First-principles data

Al<sub>4</sub>Sc<sub>5</sub>La (P4/mmm), (101) face, 13.2 Å thick film
functional: HSE06
remark: doubtful: it includes the strain energy of another functional's geometry
specific surface energy: 1.4 J/m²

zircon-type VLuO<sub>4</sub> (I4<sub>1</sub>/amd), H atom occupying an O lattice site, 1 in every 24 substituted
functional: HSE06
calculated widest band gap in the vicinity of the Fermi level: 2.283 eV
calculated gap between the highest occupied and lowest unoccupied levels: 2.283 eV
total magnetization of the cell: 1 μB
largest local magnetic moment (spin contribution): 0.721 μB
measured: undoped VLuO4 (I41/amd): band gap = 3.76 eV (optical absorption)

GaZn<sub>2</sub>Ir<sub>3</sub> (Cmmm)
functional: LDA
remark: doubtful: it includes the strain energy of another functional's geometry
E<sub>form</sub>: -0.3 eV per atom

Zn<sub>2</sub>ScLa (P4/mmm)
functional: HSE12s
electronic density of states near the Fermi level (within about 0.4 eV): 0.753 states/eV per atom

ScZrTiAl (P4/nmm), (100) surface, 10.4 Å film
functional: r²SCAN
electronic density of states near the Fermi level (within about 0.2 eV): 1.191 states/eV per atom

AlZr<sub>3</sub>N (Cmcm)
functional: HSE06
E<sub>form</sub>: -1.1 eV per atom

Ga<sub>2</sub>ZnSe<sub>4</sub> (P-42m), Cd atom occupying a Zn lattice site, 25% Cd substitution
functional: DD-PBE0
calculated widest band gap in the vicinity of the Fermi level: 2.060 eV
calculated gap between the highest occupied and lowest unoccupied levels: 2.060 eV
measured: undoped Ga2ZnSe4 (defective stannite, I-42m): band gap = 2.32 eV (single crystal, 298 K, optical absorption)

Hf<sub>3</sub>CSb (Cmcm), (100) face, 5.2 Å thick film
functional: r²SCAN
E<sub>vac</sub> − E<sub>F</sub>: 3.6 eV